Computed values

[PBE+D3(BJ)] VSSe, nanosheet, two layers, parallel, Se over Se (remark: doubtful): binding energy of the two layers = 0.642 J/m²
[CHGNet 0.3.0 (machine-learned potential)] rock-salt cadmium(II) telluride: volume = 28.9 Å³/atom; vs experiment: CdTe (F-43m): volume 34.01 Å³/atom (diffraction)
[r2SCAN meta-GGA] PtAu in P-6m2: density of states within about 0.4 eV of the Fermi level = 0.554 states/eV per atom
[r2SCAN meta-GGA] Bi2Zn in I4/mmm: lattice constant a = 3.660 Å, lattice constant c = 12.47 Å, density = 9.606 g/cm³, mean distance to the nearest neighbour = 3.024 Å, mean distance from Bi to its 4 nearest neighbours = 3.024 Å
[DFT (PBEsol)] AlFeCo2 in P4/mmm: formation energy = -0.32 eV/atom; vs experiment: AlFeCo2 (alloy, Pm-3m): formation enthalpy -90 kJ/mol (298 K, high-temperature direct synthesis calorimetry)
[MACE-MPA-0 (machine-learned potential)] Y2TaNbO8 in P-1, 2 + 2 superlattice: bulk modulus = 138 GPa
[HSE06 hybrid DFT] In2PSb in R3m: calculated band gap = 0.00 eV
[DFT (PBE)] ZrCrCN in P3m1 (remark: doubtful: it includes the strain energy of another functional's geometry): formation energy = -0.41 eV/atom
[PET-MAD-S 1.6 (machine-learned potential)] Hf2WMoSi4 in Pmm2: elastic Debye temperature = 369.7 K
[PET-OMat-S (machine-learned potential)] Hf2ZrCBN in Pm, 1 + 1 superlattice: shear modulus (Hill average) = 152.7 GPa, Young's modulus (Hill average) = 367.2 GPa
[PET-OMat-S (machine-learned potential)] Mn2Pt3Ni3 in Pmmm: volume = 13.2 Å³/atom
[HSEsol] Bi2SeTe2, nanosheet, two layers, parallel, Te over Se: calculated smallest direct gap = 1.117 eV
[DFT (PBE)] NiAuZn2 in P4/mmm: density of states within about 0.4 eV of the Fermi level = 0.380 states/eV per atom
[r2SCAN meta-GGA] ZrSSe, nanosheet (remark: doubtful): electron affinity = 5.23 eV
[HSE06@PBE] Sn2Ge2SSeTe2 in Pm, 2 + 2 superlattice: calculated band gap = 0.70 eV
[r2SCAN+rVV10] MnNi6Co in Amm2: density of states within about 0.4 eV of the Fermi level = 0.933 states/eV per atom, spin polarisation near the Fermi level = -66.11 %, largest spin moment on one atom = 3.422 μB
[GLLB-SC] Sn4SSe2Te in Pm: calculated band gap = 0.86 eV
[r2SCAN meta-GGA] CrFeN2 in P3m1: net magnetic moment = 1.44 μB/atom
[SevenNet-0+D3(BJ) (machine-learned potential)] SnTiSe4 in I-4 (remark: doubtful: it relaxed to a cell whose proportions differ from the given one's by over 8%): formation energy = -0.65 eV/atom
[MACE-MPA-0 (machine-learned potential)] Sn2GeSiO8 in I-4: formation energy = -1.94 eV/atom
[r2SCAN meta-GGA] ordered InI0.5Br0.5 in C2/m, 2 + 2 superlattice: formation energy = -0.75 eV/atom
[LAK] TiNbCuRuAl4 in Pmm2, 1 + 1 superlattice: density of states within about 0.4 eV of the Fermi level = 0.518 states/eV per atom
[DFT (PBE)] PdIrCo2Si4 in Pm, 1 + 1 superlattice: density = 8.319 g/cm³, mean distance to the nearest neighbour = 2.312 Å, lattice constant a = 5.381 Å, lattice constant b = 3.219 Å, lattice constant c = 6.094 Å, β of the conventional cell = 90.23 °
[r2SCAN meta-GGA] Ta2Mo in Fmmm: density of states within about 0.4 eV of the Fermi level = 0.874 states/eV per atom